crystal  symmetry  system  functional  volume [Å³/atom]  experiment
Ga₃PdPt₂Mg₃  P-62m, #189  -  r²SCAN  16.8  -
In₃Hg₂Ag₃Te₈  P-4, #81  -  HSE  34.5  -
ZrGe  Cmcm, #63  -  HSE12  18.5  -
CdSrSi  P6₃/mmc, #194  -  PET-MAD-S 1.6 (machine-learned potential)  26.5  -
Ir₃Rb₂CsS₆  Cm, #8  (001) biaxial strain, ε = -1%  HSE  21.2  -
Ga₂In₂S₅Se  C2, #5  -4.5% strain applied along the [100] axis  HSE  20.4  -
ZnHgMg₄O₆  P-3m1, #164  -  GGA-PBEsol  10.2  -
Zn₂SnRb₂Te₄  C2/m, #12  -  PET-MAD-S 1.6 (machine-learned potential)  34.2  -
SbNbO₄  Cmc2₁, #36  (001) biaxial strain, ε = -0.8%  r²SCAN  13.8  unstrained SbNbO4 (Pna21): volume 13.47 Å³/atom (diffraction)
Ca2Au3  P-3m1  -  MS1  25.2  -
Pt₂Co  Immm, #71  -  GGA-PBEsol  13.7  -
β-HgS  F-43m  -  vdW-DF-cx+U  25.9  volume 25.05 Å³/atom (diffraction)
Co₂SrP₂  P3₂21, #154  -  r²SCAN  16.1  Co2SrP2 (I4/mmm): volume 16.71 Å³/atom (diffraction)
Cd₂ZnMgTe₄  Cm, #8  (010) biaxial strain, ε = -1.5%  r²SCAN  32.6  -
B3 BeS  -  -  r2SCAN+D3(BJ)  14.3  -
Al₃NiCoRu  P4mm, #99  (110) biaxial strain, ε = +1%  HSE  12.3  -